compound & symmetry & functional & remark & E_form [eV per atom] & experiment \\
\hline
YB6 & Pm-3m & revPBE+D3 & - & -0.4 & - \\
TlGaTe₂ & I4/mcm, no. 140 & LDA & - & -0.3 & - \\
RbOs₂O₆ & Fd3̄m, no. 227 & HSEsol & - & -1.2 & - \\
NaCl-type NaBr & - & BEEF-vdW, with its ensemble's spread & - & -1.6 & formation enthalpy = -361.4 kJ/mol (B1, 298 K) \\
chalcopyrite AgAlSe₂ & - & B3LYP & - & -0.9 & - \\
Bi2MnTe4 & R-3m & PBEsol & - & -0.1 & - \\
P₂Se₅ & P2₁/c, no. 14 & rev-vdW-DF2 & - & 0.0 & - \\
IrS₂ & Pnma, no. 62 & vdW-DF-cx & - & -0.5 & formation enthalpy = -133.1 kJ/mol (orthorhombic, 298 K) \\
Ba₆BiB₃S₁₂ & P2₁/c, no. 14 & RPBE & it relaxed far from the starting structure & -1.4 & - \\
L12 Pd₃Sn & - & optB88-vdW & - & -0.5 & - \\
defect chalcopyrite CdIn₂Te₄ & - & PBE & - & -0.4 & - \\
YBCO (Ba2YCu3O7) & - & revPBE+D3 & - & -1.8 & formation enthalpy = -2660 kJ/mol (solution calorimetry) \\